Calculated properties

r2SCAN+rVV10 run on Mg₂₇Te₁₇Se₆S₄ (space group F-43m, cubic) finished: volume = 30 Å³ per atom
r2SCAN+rVV10 run on Tl₆SiCS₇ (space group R3, rhombohedral) finished: volume = 27 Å³ per atom
r2SCAN meta-GGA run on Mg5TeSe3S (space group R-3m) finished: volume = 21 Å³ per atom
r2SCAN+rVV10 run on SbB₃N₃F₃ (space group P2₁, monoclinic) finished: volume = 12 Å³ per atom
r2SCAN+rVV10 run on Mg₄In₁₅Bi (space group P4/mmm, tetragonal) finished: volume = 25 Å³ per atom
HSE06 hybrid DFT run on ZnO (space group Immm, orthorhombic) finished: volume = 14 Å³ per atom [observed: ZnO (P63mc): volume 11.90 Å³/atom (293 K, diffraction)]
r2SCAN meta-GGA run on TlZnRhSe₃ (space group R3m, rhombohedral) finished: volume = 23 Å³ per atom
r2SCAN+rVV10 run on ordered W₁.₅Mo₀.₅S₇ (space group P3m1, trigonal) finished: volume = 20 Å³ per atom
r2SCAN+rVV10 run on ordered Cs₀.₅Na₀.₅F (space group Pnma, orthorhombic) finished: volume = 18 Å³ per atom
r2SCAN meta-GGA run on In₂HfN₂ (space group P-3m1, trigonal) finished: volume = 17 Å³ per atom
r2SCAN meta-GGA run on Na₂NdHSiO₄ (space group I4/mcm, tetragonal) finished: volume = 12 Å³ per atom
r2SCAN meta-GGA run on LiCu₄Cd₁₀Ga₅S₂₀ (space group P2, monoclinic) finished: volume = 22 Å³ per atom
r2SCAN meta-GGA run on HfIrCuSn (space group F-43m, cubic) finished: volume = 17 Å³ per atom
r2SCAN meta-GGA run on Co₅BeGa₄ (space group P4/mmm, tetragonal) finished: volume = 11 Å³ per atom
r2SCAN+U run on NiSiF₆ (space group R-3, rhombohedral) finished: volume = 11 Å³ per atom
r2SCAN+U run on CuNiVO₄ (space group Cmcm, orthorhombic) finished: volume = 11 Å³ per atom
r2SCAN meta-GGA run on Fe4Ga (space group I4/m) finished: volume = 12 Å³ per atom
GGA-PBEsol run on CaScSe2 (space group R-3m) finished: volume = 22 Å³ per atom
r2SCANh run on Ag₆Mn₅AuF₃₆ (space group P-1, triclinic) finished: volume = 13 Å³ per atom
r2SCAN meta-GGA run on ScPdSn (space group P-62c, hexagonal) finished: volume = 19 Å³ per atom
r2SCAN meta-GGA run on Ta₂Nb₂PbSe (space group Pmma, orthorhombic) finished: volume = 20 Å³ per atom
r2SCAN meta-GGA run on Tl₂BaLa₂O₇ (space group P4₂/mnm, tetragonal) finished: volume = 16 Å³ per atom
r2SCAN meta-GGA run on AuBe5-type ZrNi₅ (space group F-43m, cubic) finished: volume = 12 Å³ per atom
r2SCAN+rVV10 run on CuAlBr4 (space group Pnma) finished: volume = 28 Å³ per atom [observed: CuAlBr4 (P-42c): volume 29.04 Å³/atom (293 K, diffraction)]